formula & symmetry & theory & volume [A^3/atom] & experiment \\
\hline
tetragonal ZnMg₅O₆ & P4/mmm & PBEsol & 9 & - \\
rhombohedral Ga₂BaAs₂ & R3̄m & r2SCAN & 26 & Ga2BaAs2 (P21/c): volume 25.62 Å³/atom (200 K, diffraction) \\